DFT results

With r²SCAN+rVV10, we obtain for orthorhombic MoW2Ge3Si3 [Amm2] an average volume per atom of 14.1 A^3/atom.

Calculations on W3MoN4 [Pmn21] with PET-OMat-S (machine-learned potential) yield an average volume per atom of 10.3 A^3/atom.

With r²SCAN, we obtain for K2HOBr [P21/m] an average volume per atom of 22.9 A^3/atom.

With r²SCAN, we obtain for monoclinic Ca2Cd2P3 [C2/m] an average volume per atom of 22.4 A^3/atom.

With PET-OMat-S (machine-learned potential), we obtain for cubic CoNiZn2 [Fm-3m] an average volume per atom of 11.9 A^3/atom.

Calculations on cubic Mg6BiSbN [F-43m] with PET-MAD-S 1.6 (machine-learned potential) yield an average volume per atom of 19.9 A^3/atom.

With r²SCAN, we obtain for tetragonal ScTiO [P4/nmm] an average volume per atom of 13.3 A^3/atom.

With r²SCAN+D3(BJ), we obtain for 1T-PtS2 [P-3m1] an average volume per atom of 18.5 A^3/atom. In experiments on it, the volume is 18.26 Å³/atom (diffraction).

With r²SCAN, we obtain for triclinic Ga7N3Sb2As2 [P1] an average volume per atom of 18.3 A^3/atom.

With r²SCAN, we obtain for ScCu2Ag3 [Imm2] an average volume per atom of 16.2 A^3/atom.

With r²SCAN, we obtain for Li2MgSnSe3S [Pc] an average volume per atom of 24.9 A^3/atom.

With rVV10, we obtain for triclinic BaRh2F12 [P-1] an average volume per atom of 13.8 A^3/atom.

Calculations on rhombohedral Hf2TaS3Se3 [R3] with r²SCAN+D3(BJ) yield an average volume per atom of 22.5 A^3/atom.

Calculations on monoclinic Ti3VC3N [Cm] with PET-OMAD-S (machine-learned potential) yield an average volume per atom of 9.4 A^3/atom.

Calculations on orthorhombic TiSb2P2 [Amm2] with PBEsol yield an average volume per atom of 20.9 A^3/atom.

Calculations on trigonal Pt2PdTe3Se3 [P31m] with r²SCAN+D3(BJ) yield an average volume per atom of 22.3 A^3/atom.